Computed values

Q: What does r2SCAN give for a Be_Mg center in MgCd2ZnTe4 in Pmm2 (1 in 4)?
A: The lattice constant a is 4.499 Å, the lattice constant b is 8.999 Å, the lattice constant c is 6.387 Å, the mean distance from the doped site to its 4 nearest neighbours is 2.502 Å and the change in volume per atom is -2.396 %.

Task: estimate the HSE06 result for Sr2TaNO3 in Cmcm.
Answer: lattice constant a 12.45 Å, lattice constant b 5.780 Å and lattice constant c 5.720 Å

Q: What does r2SCAN give for a Sn_Ga center (site 2 of 3) in Sr2Rh3PtGa4 in P-4m2 (1 in 16)?
A: The lattice constant a is 4.324 Å, the lattice constant c is 10.30 Å, the mean distance from the doped site to its 4 nearest neighbours is 2.632 Å and the change in volume per atom is 0.944 %.

Q: What does r2SCAN+D3(BJ) give for ordered W0.5Mo0.5Te2 in Pmn21?
A: The lattice constant a is 3.495 Å, the lattice constant b is 6.293 Å, the lattice constant c is 14.16 Å, the density is 8.428 g/cm³, the mean distance to the nearest neighbour is 2.738 Å and the mean spacing of the layers is 7.078 Å.

Task: estimate the PBEsol result for SmNi4Sn2 in I4/mcm.
Answer: lattice constant a 7.629 Å, lattice constant c 7.772 Å, density 9.141 g/cm³, mean distance to the nearest neighbour 2.576 Å and shortest distance between two atoms 2.486 Å

Q: What does HSE06 give for MgCdSSe in Cm?
A: The lattice constant a is 15.39 Å, the lattice constant b is 4.194 Å, the lattice constant c is 7.239 Å, the density is 3.985 g/cm³, the mean distance to the nearest neighbour is 2.511 Å and the β of the conventional cell is 117.9 °.

Q: What does r2SCAN give for tau-MnAl in P4/mmm?
A: The lattice constant a is 2.722 Å and the lattice constant c is 3.617 Å.
In the lab, MnAl (P4/mmm) shows a = 2.773, c = 3.608 Å (powder, synchrotron X-ray diffraction).

Q: What does PBEsol give for Hf5MnFe4 in P4/mmm?
A: The lattice constant a is 3.101 Å, the lattice constant c is 15.53 Å, the density is 13.02 g/cm³, the mean distance to the nearest neighbour is 2.675 Å and the shortest distance between two atoms is 2.662 Å.

Task: estimate the r2SCAN result for a Re_Ti center (next to 9 Pd and 5 Ti) in Ti3Pd5 in P4/mmm (1 in 12).
Answer: lattice constant a 3.253 Å, lattice constant c 11.60 Å, mean distance from the doped site to its 14 nearest neighbours 2.923 Å and change in volume per atom -0.361 %

Q: What does r2SCAN give for a Hf_Co center in C15 NbCo2 (1 in 16)?
A: The lattice constant a is 6.764 Å, the mean distance from the doped site to its 6 nearest neighbours is 2.450 Å and the change in volume per atom is 4.078 %.

Q: What does r2SCAN give for Rh substituting for Pb in pyrite-type PbO2 in Pa-3 (1 in 8)?
A: The lattice constant a is 5.318 Å, the mean distance from the doped site to its 6 nearest neighbours is 2.003 Å and the change in volume per atom is -2.734 %.

Task: estimate the r2SCAN+D3(BJ) result for CuAsSe2 in Pnma.
Answer: lattice constant a 6.175 Å, lattice constant b 3.810 Å, lattice constant c 14.73 Å, density 5.681 g/cm³, mean distance to the nearest neighbour 2.374 Å and mean spacing of the layers 7.364 Å